DFT results

formula	symmetry	method	volume [Å³ per atom]	expt.
O5 Ta1 V1	P2/m, monoclinic	GGA-PBEsol	12.4	O5 Ta1 V1 (Pnma): volume = 16.19 Å³/atom (diffraction)